Simulation summary

We ran r2SCAN+rVV10 on In2S3 (P-31m) and found that its volume is 25.0 A^3/atom. Measurements on In2S3 (R-3c) find a volume of 21.83 Å³/atom (diffraction).

We ran DFT (r2SCAN) on Ge3WN6 (R-3m) and found that its magnetization M is 0.00 Bohr magnetons per atom.

We ran derived from r2SCAN and from AFQMC on cohesion (with the RPA's size correction) on orthorhombic BeB2C2 (Pmc21) and found that its cohesive energy per unit volume (AFQMC) is 0.789 eV/Å³.

We ran r2SCAN+rVV10 on monoclinic BNO4(201) surface (Cc) (remark: perhaps lowered by a distortion) and found that its γ_surf is 0.42 J/m².

We ran DFT (r2SCAN) on cubic TiCrRuSi (F-43m) and found that its ρ_calc is 7.22 g/cm^3, its energy above the convex hull of competing phases is 119 meV/atom, its cohesive energy Ec is 5.36 eV/atom and its DOS at EF is 0.92 per eV per atom.

We ran hybrid DFT (HSE06) on monoclinic MgNi4MnO7 (C2/m) and found that its calculated bandgap energy is 2.55 eV.

We ran DFT (r2SCAN) on MnNi3 (P63/mmc) and found that its ρ_calc is 8.51 g/cm^3, its energy above the convex hull of competing phases is 32 meV/atom, its cohesive energy Ec is 4.47 eV/atom and its DOS at EF is 0.65 per eV per atom.

We ran hybrid DFT (HSE06) on monoclinic Au3BO4 (C2) and found that its calculated Eg^dir is 1.96 eV.

We ran r2SCAN+DMFT on the frontier bands at 600 K, paramagnetic on perovskite GdTiO3 and found that its calculated paramagnetic-state energy gap from dynamical mean-field theory applied to the frontier bands is 1.8 eV and its persistent on-site moment m_loc with the frontier bands treated in DMFT is 1 μB.

When hexagonal ScMgCF (P63mc) is calculated with DFT (r2SCAN), the ρ_calc is 3.05 g/cm^3, the energy above the convex hull of competing phases is 95 meV/atom and the cohesive energy Ec is 5.21 eV/atom.

We ran DFT (r2SCAN) on cubic AgCo3Ru4O12(100) surface (Im-3) and found that its γ_surf is 1.51 J/m².

When tetragonal LaNbSe4 (I-42m) is calculated with r2SCAN+rVV10, the magnetization M is 0.00 Bohr magnetons per atom.

When tetragonal Ba3RuO5 (P4/mmm) is calculated with DFT (r2SCAN), the ρ_calc is 7.02 g/cm^3, the energy above the convex hull of competing phases is 281 meV/atom and the cohesive energy Ec is 5.08 eV/atom.

When CoSnF7 (P42/mmc) is calculated with r2SCAN+U+rVV10, the volume is 15.9 A^3/atom.

We ran DFT (r2SCAN) on SrSn2Sb2As2 (R-3m) and found that its ρ_calc is 5.88 g/cm^3, its energy above the convex hull of competing phases is 0 meV/atom, its cohesive energy Ec is 3.19 eV/atom and its DOS at EF is 0.03 per eV per atom.

When orthorhombic Mn2FeNiB4 (Pmma) is calculated with DFT (r2SCAN), the formation energy from the elements is -0.35 eV/atom.

When cubic Ta3Ru4Ge(110) surface (Im-3m) is calculated with DFT-PBEsol, the γ_surf is 1.67 J/m².

When monoclinic TiAu6 (C2/m) is calculated with DFT (r2SCAN), the maximum local magnetic moment is 0.57 μB, the magnetisation μ0M is 0.00 T and the magnitude of the spin polarization at the Fermi level is 0.00 %.

We ran DFT (r2SCAN) on Cr8B (I4/mmm) and found that its magnetization M is 0.10 Bohr magnetons per atom.

When triclinic Sr2AgF7 (P-1) (no spin) is calculated with DFT (r2SCAN), the formation energy from the elements is -3.02 eV/atom.

We ran a learned potential, on a structure that the potential relaxed and DFT didn't on monoclinic La3NbS5 (C2) and found that its V_MLIP (MLIP-relaxed geometry, not DFT-relaxed) is 24.12 A^3/atom, its MLIP formation energy (MLIP-relaxed structure, no DFT relaxation) is -2.068 eV/atom and its ML-potential decomposition energy (negative if stable, structure relaxed by the potential and not by DFT) is 168 meV/atom.

We ran DFT (LDA) on hexagonal Nb3Mn3GaGe2 (P-62m) (remark: the magnetic order is undecided) and found that its magnetization M is 0.00 Bohr magnetons per atom.

We ran DFT (r2SCAN) on monoclinic MoAgSi2 (C2/m) and found that its volume is 15.2 A^3/atom.

When CoGa2VTe6 (P2/m) is calculated with r2SCAN+rVV10, the formation energy from the elements is -0.36 eV/atom.

We ran hybrid DFT (HSE06) on Rb2CoO3 (Cmce) and found that its calculated Eg^dir is 3.12 eV.

We ran r2SCAN+rVV10 on monoclinic HgBeO2 (P21) and found that its calculated bandgap energy is 1.66 eV.

When tetragonal BaCo8RuSi4 (I4/mcm) (double counting: fixed, bands: pbesol, kelvin: 600) is calculated with PBEsol+DMFT at 600 K with a fixed double counting, paramagnetic, the paramagnetic DMFT band gap is 0.0 eV, the effective mass enhancement from dynamical mean-field theory is 1.77, the DMFT Sommerfeld coefficient per mole of formula units is 104.0 mJ/(mol K²), the largest screened local moment along one axis from paramagnetic DMFT is 0.56 μB and the largest instantaneous local magnetic moment along one axis from DMFT is 1.52 μB.

When monoclinic Pd3InSi4 (P21/m) is calculated with DFT (r2SCAN), the ρ_calc is 6.58 g/cm^3, the energy above the convex hull of competing phases is 99 meV/atom, the cohesive energy Ec is 4.49 eV/atom and the DOS at EF is 0.30 per eV per atom.

When monoclinic Ba2SrNb2As4 (P21/c) is calculated with DFT (r2SCAN), the formation energy from the elements is -0.99 eV/atom.

We ran hybrid DFT (HSE06) on tetragonal MnO (P42/mnm) and found that its volume is 13.8 A^3/atom. As measured, MnO (Fm-3m) has a volume of 10.97 Å³/atom (diffraction).

We ran DFT (r2SCAN) on Ca3HfO5 (P21/c) and found that its formation energy from the elements is -3.42 eV/atom.

When orthorhombic Fe4CoPd6Pt7 (Amm2) is calculated with DFT (r2SCAN), the rigidity modulus is 84 GPa and the E-modulus is 223 GPa.